ordered YSn0.75Si0.25 (Amm2)
functional: DFT-r2SCAN
calculated bandgap energy: 0.0 eV

KN2Nb (I-42d)
functional: DFT-HSE06
calculated bandgap energy: 3.2 eV

AlO2Tl (I-42d)
functional: DFT-HSE06
calculated bandgap energy: 3.7 eV

AuBr7Te (Cm)
functional: r2SCAN+D4
calculated bandgap energy: 1.3 eV

BeTe2Zn (I-42d)
functional: DFT-HSE06
calculated bandgap energy: 2.8 eV

KLiO (P63/mmc)
functional: DFT-HSE06
calculated bandgap energy: 4.2 eV

TlVO3 (Pbcm)
functional: HSE06+D3
calculated bandgap energy: 4.3 eV

F4MoO2Sn (P-421m)
functional: DFT-r2SCAN
calculated bandgap energy: 3.6 eV

TiSnO4 (Pc)
functional: DFT-HSE06
calculated bandgap energy: 3.7 eV

ZnGeP2S6 (R3)
functional: GW (G0W0@r2SCAN)
calculated bandgap energy: 3.2 eV

HfN3Zr2 (I4/mmm)
functional: DFT-r2SCAN
calculated bandgap energy: 0.0 eV

CMgN2 (R-3m)
functional: DFT-HSE06
calculated bandgap energy: 5.1 eV

Pd2S3Tl (P-3m1)
functional: DFT-HSE06
calculated bandgap energy: 1.1 eV

GeH2·NH3·H2O (P21)
functional: DFT-HSE06
calculated bandgap energy: 3.8 eV

LaZn11 (I41/amd)
functional: DFT-r2SCAN
calculated bandgap energy: 0.0 eV
experiment: band gap 0 eV (a metal, no gap)

Y2(C2O4)3 (C2/m)
functional: DFT-HSE06
calculated bandgap energy: 4.3 eV

SZr2 (P-3m1)
functional: r2SCAN+rVV10
calculated bandgap energy: 0.0 eV

CaLa2Se4 (I-42d)
functional: DD-r2SCANH with spin-orbit coupling
calculated bandgap energy: 2.8 eV

Br2NbS2 (C2/m)
functional: DFT-HSE06
calculated bandgap energy: 2.4 eV

Cr2GaNaO8 (C2/m)
functional: DFT-HSE06
calculated bandgap energy: 3.6 eV

K2NaAlH6 (Fm-3m)
functional: DFT-HSE06
calculated bandgap energy: 3.5 eV

Na3O(NO2) (Amm2)
functional: GW (G0W0@r2SCAN)
calculated bandgap energy: 2.9 eV

K2PdC2 (P-3m1)
functional: DFT-HSE06
calculated bandgap energy: 2.3 eV
experiment: optical gap 2.55 eV (at the absorption edge's inflection point, at an unstated temperature, by diffuse reflectance, on a powder)

BiNaS2 (Fd-3m)
functional: DFT-r2SCAN
calculated bandgap energy: 2.1 eV
experiment: BiNaS2 (alloy, Fm-3m): band gap 1.4 eV (nanostructure, optical absorption)